Computed values

* CuSn in P6/mmm, +1.2% biaxial strain in the (0001) plane: DFT (LDA) electronic DOS in a window of about ±0.2 eV centered on the Fermi energy 0.382 states/eV per atom, strain energy Es 2.452 meV atom⁻¹, mean in-plane stress σ∥ (positive = tensile) 1.593 GPa
* chalcopyrite CuInSe2 in I-42d, -1.5% biaxial strain in the (001) plane: DFT (r2SCAN) strain energy Es 2.299 meV atom⁻¹, mean in-plane stress σ∥ (positive = tensile) -1.012 GPa
* monoclinic Sc6AlN7 in C2/m, no. 12: DFT (PBE) GH 151.9 GPa, aggregate Young's modulus Y (VRH) 364.1 GPa, νH 0.199, polycrystalline P-wave velocity 9.790 km/s, polycrystalline transverse sound velocity 6.002 km/s
* Ta3Se5S, 2D form: DFT (PBE) work function Φ 5.47 eV
* orthorhombic Mn5Co3N2 in Pmm2, no. 25: DFT (LDA) (remark: doubtful) lattice parameter along the a axis 3.637 Å, unit-cell edge length b 5.165 Å, unit-cell edge length c 5.169 Å, crystal density 8.199 g cm⁻³, mean nearest-neighbor separation 1.960 Å, shortest bond length from N to its first coordination sphere 1.810 Å
* monoclinic HfTiSiGe in Pm, no. 6: DFT (PBEsol) heat of formation -0.76 eV/atom
* alpha-Fe, uniaxial strain ε = +1.2% along [001]: DFT (LDA) calculated band gap 0.00 eV; vs experiment: unstrained Fe (Im-3m): band gap 0 eV (a metal, no gap)
* GeTe in P63/mmc: LAK (remark: doubtful) electronic DOS in a window of about ±0.2 eV centered on the Fermi energy 0.106 states/eV per atom
* monoclinic YScSi2O7 in C2, no. 5, biaxially strained by +1.6% in the (100) plane: DFT (PBEsol) (remark: doubtful) harmonic average of the effective mass of holes over crystal directions 3.087 m0
* orthorhombic Cd3Sn5S8 in Fmm2, no. 42: vdW-DF-C09 heat of formation -0.46 eV/atom
* cubic Li2O in Fm-3m, no. 225, biaxially strained by +1% in the (111) plane: rigid-ion Morse (force field) mean atomic volume 8.3 Å³ per atom; vs experiment: unstrained Li2O (Fm-3m): volume 8.26 Å³/atom (diffraction)
* tetragonal Fe13Mn3 in P4/mmm, no. 123, biaxially strained by -0.75% in the (001) plane: MEAM (force field) mean atomic volume 11.8 Å³ per atom
* cubic Ta3NbC4 in Pm-3m, no. 221: DFT (PBE) heat of formation -0.63 eV/atom
* rhombohedral NiAgAl2 in R-3m, no. 166: DFT (PBEsol) mean carrier speed at the Fermi energy 7.464 10⁵ m/s, unscreened plasma energy averaged over polarisation directions 6.702 eV, intraband plasma frequency ωp (E ∥ ab) 6.347 eV, c-axis Drude plasma frequency 7.360 eV, ⟨ρλ⟩ (orientational average) 9.503 10⁻¹⁶ Ω m², ρλ figure of merit for basal-plane transport 9.549 10⁻¹⁶ Ω m²
* Bi2InSbTe6, sheet, +1% biaxial strain in its plane: MACE-MPA-0 (machine-learned potential) strain energy Es 1.297 meV atom⁻¹, average in-plane stress (tensile positive) 0.611 N/m
* CdZn5S6 in P3m1, at 0.5 GPa: GLLB-SC harmonic average of the effective mass of holes over crystal directions 0.653 m0